First-principles data

[DFT (PBEsol)] ordered Mg₀.₅Cd₀.₅SiAs₂ in I4̄, uniaxially strained by +1.2% along [110]: volume = 23.5 Å^3/atom
[r²SCAN+D3(BJ)-ATM] cesium lithium cadmium fluoride (CsLiCdF₆) in P312: volume = 17.9 Å^3/atom
[PET-OMat-S (machine-learned potential)] MnPtBr6 in R-3 (remark: not the ground state): volume = 27.4 Å^3/atom
[MACE-MPA-0 (machine-learned potential)] lithium scandium iridium phosphide (LiScIrP) in F4̄3m: volume = 14.3 Å^3/atom
[MS-B86bl] Nb-W compound NbW₄ in I4/mmm: volume = 16.1 Å^3/atom
[hybrid DFT (HSE06)] LaNiRuSi2 in I-4m2: volume = 16.9 Å^3/atom
[DFT (r2SCAN)] Ni3In in Pm-3m, +2.4% uniaxial strain along [001]: volume = 12.7 Å^3/atom
[SCAN+rVV10] ordered Cs₀.₈K₀.₂H in R3̄m: volume = 29.3 Å^3/atom
[DFT (r2SCAN)] platinum iridium germanide (Pt₂IrGe) in Fmmm: volume = 14.9 Å^3/atom
[r²SCAN+rVV10] ordered Sn₀.₂₅Ge₀.₇₅Se₀.₇₅Te₀.₂₅ in Pm: volume = 26.0 Å^3/atom
[PET-OMat-S+D3(BJ) (machine-learned potential)] Al3 Ga1 In1 P6 Sc1 in P3: volume = 21.9 Å^3/atom
[MACE-MPA-0+D3(BJ) (machine-learned potential)] MgZnO2 in C2/m: volume = 9.6 Å^3/atom
[N12] Cl2 Na4 O1 in I4/mmm: volume = 19.7 Å^3/atom
[GFN1-xTB (tight binding)] ordered Si₀.₅Ge₀.₅ in I2₁2₁2₁: volume = 23.1 Å^3/atom
[PET-OMAD-S (machine-learned potential)] yttrium nitride (YN) in P6₃/mmc: volume = 16.7 Å^3/atom [lab value: YN (Fm-3m): volume = 14.50 Å³/atom (diffraction)]
[PET-MAD-S 1.6 (machine-learned potential)] magnesium zinc oxide (Mg₂ZnO₃) in I4/mmm, under 4 GPa: volume = 9.2 Å^3/atom
[DFT (PBEsol)] Zn-Pt-Al compound ZnPtAl₅ in P4/mmm: volume = 16.6 Å^3/atom
[HISS] Ta-Zn-Al compound Ta₂ZnAl in Amm2: volume = 16.2 Å^3/atom
[MACE-MPA-0 (machine-learned potential)] hafnium tantalum tungsten nitride (Hf₂TaW₂N₅) in P3m1: volume = 10.9 Å^3/atom
[DFT (PBEsol)] ordered In₀.₅Al₁.₅NAs in P3m1, under 5 GPa: volume = 16.6 Å^3/atom
[EAM (force field)] Fe-Pt compound FePt₅ in Cmmm: volume = 14.3 Å^3/atom
[hybrid DFT (HSE06)] ruthenium nickel silicide (RuNi₂Si₃) in P4/mmm: volume = 11.4 Å^3/atom
[DFT (PBEsol)] ordered LiCaBr₀.₅Cl₂.₅ in P1: volume = 23.4 Å^3/atom
[DFT (PBEsol)] C4 Ge1 Pb1 Si4 in Cm: volume = 13.4 Å^3/atom
[PET-OMAD-S (machine-learned potential)] strontium iridium gallium silicide (Sr₂Ir₂GaSi) in P4mm: volume = 22.7 Å^3/atom
[rVV10] SnWMoTe6 in Cm: volume = 29.3 Å^3/atom
[SevenNet-l3i5 (machine-learned potential)] Pt-Pd compound Pt₂Pd₃ in I4/mmm: volume = 15.5 Å^3/atom
[MS-B86bl] Ag-Sn compound AgSn₂ in Fm3̄m, +0.8% (111) biaxial strain: volume = 25.3 Å^3/atom
[DFT (PBEsol)] VSe in Pnma: volume = 15.2 Å^3/atom [lab value: VSe (P63/mmc): volume = 16.59 Å³/atom (diffraction)]
[MS-B86bl] fluorite-type PtSn₂: volume = 22.5 Å^3/atom [lab value: volume = 22.19 Å³/atom (diffraction)]
[DFT (r2SCAN)] La3AuGa2 in P4/mmm, -1.5% biaxial strain in the (001) plane: volume = 26.6 Å^3/atom
[DFT (r2SCAN)] C1 O1 Ta4 in C2/m: volume = 13.6 Å^3/atom